HfZrO4 (P-4m2) (+1.6% biaxial strain in the (001) plane, other dimensions held) was studied in PBEsol, where its energy relative to the unstrained structure equals 9.937 meV/atom and its average in-plane normal stress (+ tensile, − compressive) equals 9.278 GPa.
Within PBEsol, TaNbO5 (P2/m) ((001)-plane biaxial strain: +2.4%) is found to have an energy relative to the unstrained structure of 2.408 meV/atom and an average in-plane normal stress (+ tensile, − compressive) of 1.135 GPa.
Cs4SnPI3 (P-6m2) was studied in HSE06, where its calculated band gap equals 0.00 eV.
SbNbC2 (P63mc) (at 1 GPa) was studied in r2SCAN+D3(BJ), where its calculated band gap equals 0.45 eV.
Within PBE, K2CuLaCl6 (Fm-3m) (at 2 GPa) is found to have a calculated band gap of 2.30 eV.
Cr3Fe3Ga2C2 (P-4m2) was studied in WC, where its electronic DOS in a window of about ±0.2 eV centered on the Fermi energy equals 0.850 states/eV per atom, its spin polarization around the Fermi energy equals -16.06 % and its largest on-site spin moment equals 1.332 μ_B.
Within GFN1-xTB (tight binding), WMoS2Se2 (P-6m2) (-3% biaxial strain in the (0001) plane) is found to have a volume per atom of 17.3 A^3/atom.
CaPb3 (Pm-3m) was studied in PBEsol (remark: doubtful), where its direction-averaged ω_p equals 4.637 eV.
Within AM05, HfGeSi2O8 (Imm2) is found to have an electron effective mass m* of 0.37 m₀.
Within WC, a freestanding sheet of In2SeS is found to have a lowest zone-centre optic mode frequency (negative when imaginary) of 69.93 cm⁻¹.
Within PET-OMAD-S (machine-learned potential), Hf2NbTa2C5 (Imm2) is found to have a volume per atom of 11.4 A^3/atom.
SnCdO2 (P4mm) (fixed SnZnO2 cell) was studied in PBEsol+D3, where its electron effective mass m* equals 0.33 m₀.
LiScSe2 (Imma) was studied in LDA, where its volume per atom equals 19.1 A^3/atom.
Mn5S4Se (Cm) (fixed Cd5S4Se cell) was studied in PBEsol, where its largest on-site spin moment equals 4.420 μ_B.
BaAu2Se2 (I4/mmm) was studied in PET-OMAD-S (machine-learned potential), where its modulus of rigidity (Hill average) equals 18.80 GPa, its isotropic Young's modulus in the Voigt–Reuss–Hill (VRH) scheme equals 51.50 GPa, its second-order elastic constant C11 equals 102.8 GPa, its second-order elastic constant C12 equals 40.64 GPa, its second-order elastic constant C13 equals 53.13 GPa and its second-order elastic constant C33 equals 92.24 GPa.
CaCr2F8 (I422) was studied in PBE+U, where its cell parameter a equals 5.130 Å and its unit-cell edge length c equals 10.90 Å.
Within LDA+U, CrVO4-type PVO4 (Cmcm) (spins ferromagnetic) is found to have a magnetic moment per atom of 0.33 μB/atom.
Zr3TiSi4 (Pm) was studied in SevenNet-0 (machine-learned potential), where its volume per atom equals 17.1 A^3/atom.
Within r2SCAN, MnNiTe2 (P-3m1) (remark: doubtful) is found to have an electronic DOS in a window of about ±0.2 eV centered on the Fermi energy of 0.372 states/eV per atom, a Fermi velocity averaged over the Fermi surface of 4.349 10⁵ m/s, a spin polarization around the Fermi energy of 62.66 % and a largest on-site spin moment of 3.884 μ_B.
A freestanding sheet of molybdenum diselenide (MoSe2) was studied in HSE06@PBE, where its electron affinity equals 3.33 eV.
Li2TaNbO6 (R3) (-0.8% uniaxial strain along [0001]) was studied in PBE, where its cell parameter a equals 5.200 Å, its unit-cell edge length c equals 13.85 Å, its density equals 5.896 g cm⁻³, its mean nearest-neighbour distance equals 1.941 Å, its shortest Ta–neighbor distance in the first coordination shell equals 1.914 Å and its maximum distance from Ta to its first-shell neighbors equals 2.108 Å.
Li2AuGe (F-43m) was studied in r2SCAN, where its electronic DOS in a window of about ±0.2 eV centered on the Fermi energy equals 0.250 states/eV per atom and its Fermi velocity averaged over the Fermi surface equals 10.04 10⁵ m/s.
Experiment gives CuI (sphalerite, F-43m) a band gap of 3.06 eV (298 K). copper(I) iodide (CuI) (P3m1) was studied in HSE03, where its calculated smallest direct gap equals 2.710 eV.
Within PBEsol, silver lanthanum tungstate (LaAgW2O8) (C2/m) (ε_biax = -3% in the (001) plane, all other strains zero) is found to have an energy relative to the unstrained structure of 17.55 meV/atom and an average in-plane normal stress (+ tensile, − compressive) of -6.877 GPa.
Within PBE, tungsten trisulfide (WS3) (P6/mmm) is found to have an E_form of -0.06 eV atom⁻¹.
Within LDA, Al5BP6 (Cm) is found to have a volume per atom of 18.3 A^3/atom.
In2VPO8 (Amm2) was studied in r2SCAN, where its electron effective mass m* equals 0.59 m₀.
HfVO4 (I-4m2) (collinear AFM, moments changing sign from one (110) plane to the next) was studied in PBEsol, where its volume per atom equals 12.2 A^3/atom.
YRu2VO7 (C2/c) was studied in PBE+U, where its volume per atom equals 11.3 A^3/atom.
As measured, unstrained GaAs0.6P0.4 (alloy, F-43m) has a band gap of 1.91 eV (300 K). Ga5P2As3 (Imm2) (ε_[010] = +2%, uniaxial) was studied in HSE06@PBE, where its calculated smallest direct gap equals 1.654 eV.
NaLiP2F12 (R-3m) was studied in GLLB-SC, where its calculated smallest direct gap equals 12.61 eV.
Within LDA, TiMo2Ni9 (R3m) (remark: doubtful: it includes the strain energy of another functional's geometry) is found to have an E_form of -0.21 eV atom⁻¹.